Calculated properties

Cs2SnCl2At2 (I4/mmm) by PET-MAD-S 1.6 (machine-learned potential) (remark: without LO-TO splitting) -> highest zone-center phonon frequency 109 cm⁻¹
Cu2ZnTiS4 (Pmn21) by hybrid DFT (HSE06) -> computed band gap 1.99 eV
ordered Hg0.75Zn0.25Se0.5Te0.5 (R3m) by DFT (LDA) -> formation energy -0.18 eV per atom
ZnB2O4 (I4/m) by MACE-MPA-0 (machine-learned potential) -> bulk modulus 42 GPa
Hf3Ti2In3 (Immm), shear strain of +2.4% between the [001] and [100] directions by DFT (r2SCAN) -> computed band gap 0.00 eV
orthorhombic Ba2In2O5, (001) biaxial strain, ε = -1% by PET-OMat-S (machine-learned potential) -> energy relative to the unstrained cell 2.007 meV/atom, mean in-plane stress, positive in tension -1.789 GPa
MgNa2SnS4 (I-4) by DFT-PBEsol (remark: without LO-TO splitting) -> highest zone-center phonon frequency 363 cm⁻¹
Sc5RhPd4 (P4/mmm), (100) biaxial strain, ε = +2% by DFT (r2SCAN) (remark: doubtful) -> energy relative to the unstrained cell 8.676 meV/atom
Ca2YSe3 (P-3m1) by DFT-PBEsol -> formation energy -1.98 eV per atom
Pb3Cd2S3Te2 (R3m), -1.5% [1-100] uniaxial strain by hybrid DFT (HSE06) -> computed smallest direct gap 1.400 eV, energy relative to the unstrained cell 0.563 meV/atom, uniaxial stress, positive in tension -0.731 GPa
MnRh2Pb4 (P4/mmm) by DFT-PBEsol (remark: not the ground state) -> volume 21.1 Å³ per atom
Ba2Sc2O5 (Pbam), at 4 GPa by DFT-PBEsol -> onset of strong absorption (10 per μm) 4.402 eV, reflectance at 589 nm 15.10 %, refractive index at 589 nm 2.271, extinction coefficient at 589 nm 0.000, refractive index at 193 nm 2.314, extinction coefficient at 193 nm 1.220
rutile SnO2 (P42/mnm), +0.8% uniaxial strain along [110] by hybrid DFT (HSE06) -> computed smallest direct gap 2.880 eV, energy relative to the unstrained cell 0.877 meV/atom, uniaxial stress, positive in tension 2.840 GPa [experimental value: unstrained SnO2 (rutile, P42/mnm): band gap = 3.8 eV (powder, UV-vis-NIR diffuse reflectance)]
Mg3Zn3S4Te2 (P3m1) by LC-ωPBE -> computed smallest direct gap 5.845 eV
BaMgAg2V2O8 (P-3) by PET-OMat-S (machine-learned potential) -> bulk modulus 79 GPa
Sr3Al2SnGe (Imm2) by optB88-vdW -> density of states within about 0.2 eV of the Fermi level 0.280 states/eV per atom
CsRb4CuSb2 (R-3m), +2.25% shear strain between [0001] and [1-100] by DFT-PBEsol -> computed smallest direct gap 1.157 eV
C7H7NO3Se (P-1) by rVV10 -> lowest optical phonon at the zone centre (negative if imaginary) 49.98 cm⁻¹
Fe6GaTl (P4/mmm) by DFT-PBEsol -> volume 12.6 Å³ per atom
PbCd2SnSe4 (Pmm2) by PET-OMAD-S (machine-learned potential) -> energy relative to the Pmmm order -25.09 meV/atom
ordered KTa0.75Nb0.25O3 (Im-3m), (111) biaxial strain, ε = -1% by DFT (r2SCAN) -> energy relative to the unstrained cell 3.248 meV/atom, mean in-plane stress, positive in tension -3.855 GPa
Nb8AlCo3Mo4 (Pm-3m) by MACE-MPA-0 (machine-learned potential) -> shear modulus (Hill average) 64.75 GPa, Young's modulus (Hill average) 175.8 GPa, elastic constant C11 282.2 GPa, elastic constant C12 167.0 GPa, elastic constant C44 69.98 GPa, Poisson's ratio (Hill average) 0.357
SnCl2F (I4/mmm) by hybrid DFT (HSE06) -> volume 29.9 Å³ per atom
Pd6Se (R-3m), +1% uniaxial strain along [1-100] by DFT (r2SCAN) -> lattice constant a 4.456 Å, lattice constant c 18.99 Å, density 11.06 g/cm³, mean distance to the nearest neighbour 2.630 Å, shortest distance from Pd to its first shell of neighbours 2.556 Å, longest distance from Pd to its first shell of neighbours 3.226 Å